Calculated properties

## TiNbCo4 in F-43m
DFT-PBE results
V/N: 12 Å³/atom

## Ag3Zn3Ge2 in Pmm2, #25
PET-OMAD-S (machine-learned potential) results
V/N: 16 Å³/atom

## GeSiPAs in R3m, #160
rev-vdW-DF2 results
V/N: 21 Å³/atom

## Cu4OS in P-43m, #215
DFT-PBEsol results
V/N: 16 Å³/atom

## La3Si2 in P4/mbm, #127, -0.5% (110) biaxial strain
SevenNet-0 (machine-learned potential) results
V/N: 28 Å³/atom

## AlCu in P4/mmm, #123
WC results
V/N: 14 Å³/atom
measured: AlCu (C2/m): volume 14.03 Å³/atom (diffraction)

## zirconium(III) nitride (ZrN) in P6_3/mmc, #194
DFT (LDA) results
V/N: 11 Å³/atom
measured: ZrN (Fm-3m): volume 11.99 Å³/atom (diffraction)

## TaNbN2 in P-6, #174, -1.6% (0001) biaxial strain
PET-OMat-S (machine-learned potential) results
V/N: 11 Å³/atom

## Si4GeSn3 in Cmm2, -0.8% biaxial strain in the (001) plane
PET-OMAD-S (machine-learned potential) results
V/N: 25 Å³/atom

## GeSi3 in P3m1, #156, at p = 2 GPa
GFN1-xTB (tight binding) results
V/N: 22 Å³/atom

## thorium(IV) oxide (ThO2) in Pnma, #62
DFT (LDA) results
V/N: 13 Å³/atom
measured: ThO2 (Fm-3m): volume 14.63 Å³/atom (diffraction)

## Cs2PtC2 in P-3m1, #164, -1.5% (10-10) biaxial strain
DFT-PBE results
V/N: 29 Å³/atom
measured: unstrained Cs2PtC2 (P-3m1): volume 28.71 Å³/atom (diffraction)

## BaCdSbF in P4/nmm
PET-MAD-S 1.6 (machine-learned potential) results
V/N: 26 Å³/atom
measured: volume 25.53 Å³/atom (200 K, diffraction)

## MgZnSe2 in P3m1, #156
SevenNet-0 (machine-learned potential) results
V/N: 25 Å³/atom

## copper indium oxide (CuInO2) in I4mm, #107, at p = 8 GPa
PBE+D3(BJ) results
V/N: 13 Å³/atom
measured: CuInO2 (R-3m) at ambient pressure: volume 13.60 Å³/atom (diffraction)

## AgSbHf2O6 in R3, #146
PBE+U results
V/N: 16 Å³/atom